Simulation summary

[GGA-PBEsol] zinc tin trioxide (ZnSnO₃) in R32, neutral native Zn interstitial, supercell size: 40 atoms, reference: pure elements (remark: doubtful): formation energy = 2.62 eV
[r2SCAN+D3(BJ)-ATM] ZnO in Pnma, (100) surface, 19.8 Å film: E_vac − E_VBM = 6.06 eV; vs observed: ZnO (P63mc): ionisation energy = 8 eV (approximate)
[HISS] YZnAsO(112̄0) surface in R3̄m, 5.9 Å thin film: EA = 2.73 eV
[GGA-PBEsol] ordered Ga₀.₆Al₀.₄P in C2: ΔE_f = -0.47 eV per atom
[HISS] Rb₄Au₂O in P1̄, K substitutional on Rb (16-fold site), 1 in every 20 substituted: calculated widest band gap in the vicinity of the Fermi level = 1.546 eV, calculated occupied-unoccupied gap = 1.546 eV
[vdW-DF3-opt2] KTlCdSnTe₄ in I222 (remark: doubtful: it includes the strain energy of another functional's geometry): ΔE_f = -0.46 eV per atom
[GAM] Ru₇Co₃ in P6̄m2: DOS near E_F (about ±0.4 eV) = 1.008 states/eV per atom, spin polarisation near the Fermi level = -10.80 %, largest local spin magnetic moment μ_spin = 1.658 μB
[rVV10] vanadium(IV) selenide (VSe₂) in P6₃/mmc, atomically thin sheet, 4 monolayers (remark: doubtful): workfunction = 5.45 eV; vs observed: VSe2 (P-3m1): work function = 5 eV (film, 1 layer, 300 K, synchrotron photoemission)
[PET-OMat-S (machine-learned potential)] NiCu₁₁Sn₄ in Pmm2, neutral antisite Sn on the Cu sublattice (site 2 of 6), supercell size: 32 atoms, reference: pure elements: formation energy = 1.13 eV
[MGGAC] Ca₂PdH₄(100) surface in I4/mmm, 7.0 Å thin film: EA = 3.21 eV
[r2SCAN+SOC] Sc₂ZrN₂(112̄0) surface in R3̄m, 8.0 Å thin film (remark: doubtful: it includes the strain energy of another functional's geometry): surface formation energy = 2.16 J m⁻²
[GGA-PBEsol] TaWCr2 in Fm-3m, Fe substituting for Cr, 1 in 16: substitution energy E_sub = -0.03 eV
[PET-MAD-S 1.6 (machine-learned potential)] SrMgCu₂ in P6₃/mmc, neutral Cu vacancy, supercell size: 32 atoms, reference: pure elements: formation energy = 0.38 eV
[r²SCAN] Pt3Ni4 in R3m, (11-20) surface, 5.3 Å film: net magnetic moment μ = 0.67 μB per atom
[GGA-PBEsol] PbSn₂ZnS₄ in P1: a = 3.971 Å, b lattice parameter = 6.581 Å, unit-cell parameter c = 7.800 Å, ρ = 5.524 g/cm^3, mean NN distance = 2.484 Å, mean S NN distance = 2.398 Å
[r2SCAN+D3(BJ)] CaSn₂Bi₂(0001) surface in R3̄m, 8.9 Å thin film: EA = 3.65 eV
[SOGGA11] ZrTiSn2S8 in P2/m, As substituting for S (next to 2 Sn and 1 Zr), 1 in 16 (remark: doubtful: it includes the strain energy of another functional's geometry): substitution energy E_sub = 2.23 eV
[LDA] vanadium diboride (VB₂) in P3̄m1, Te substitutional on B, 1 in every 36 substituted: DOS near E_F (about ±0.4 eV) = 0.490 states/eV per atom
[GGA-PBEsol] ordered Zr₀.₅Ti₀.₅NbNi₂Si₄ in I4mm: calculated electronic band gap = 0.00 eV
[r2SCAN+D3(BJ)] 6H-PbI2 in P3m1, sheet, 2 layers: E_vac − E_VBM = 6.59 eV
[PBEsol+DMFT] ordered Hf₀.₇₅Zr₀.₂₅Co in R3̄m: maximum PM-phase persistent d-shell moment = 0.552 μB, largest instantaneous d-shell moment m_inst = 1.511 μB
[HISS] Ir₂Rh₃Ni₂ in P1̄: average volume per atom = 12.7 Å³ per atom
[HSE] Mo₂Co₂Ni₃Si₈ in R3m, As substitutional on Si (site 6 of 8), 1 in every 24 substituted: DOS near E_F (about ±0.4 eV) = 0.321 states/eV per atom
[r²SCAN] tetragonal germanium monophosphide: a = 3.535 Å, unit-cell parameter c = 5.724 Å; vs observed: a = 3.544, c = 5.581 Å (tetragonal high-pressure phase (distorted NaCl), quenched, X-ray precession photographs)
[MACE-MPA-0 (machine-learned potential)] ZrTa₅Al₂C₄ in P3̄m1, Nb substitutional on Ta (site 3 of 3), 1 in every 20 substituted: substitution energy E_sub = 0.14 eV
[r²SCAN] HfRhCuAl in F4̄3m: average volume per atom = 15.1 Å³ per atom
[r2SCAN+D3(BJ)] LiO2Cl in P42/ncm, sheet, 1 layer: EA = 1.53 eV
[r²SCAN] ordered Ag₂ZnSn₀.₅Si₀.₅O₄ in P1 (remark: doubtful): hole conductivity effective mass (directional harmonic mean) = 3.019 mₑ
[GGA-PBEsol] Ca₂YAg in P4mm, neutral Ag vacancy, supercell size: 32 atoms: DOS near E_F (about ±0.4 eV) = 1.196 states/eV per atom
[optPBE-vdW] RhAgTe₄ in P2/m, Cd substitutional on Ag, 1 in every 4 substituted: DOS near E_F (about ±0.4 eV) = 0.406 states/eV per atom
[SOGGA] SrMg₂Rh(001) surface in Cmcm, 8.0 Å thin film: DOS near E_F (about ±0.2 eV) = 0.564 states/eV per atom
[GGA-PBEsol] Ir₂NiO₆(100) surface in P4₂/mnm, 6.6 Å thin film (remark: doubtful): surface formation energy = 1.83 J m⁻²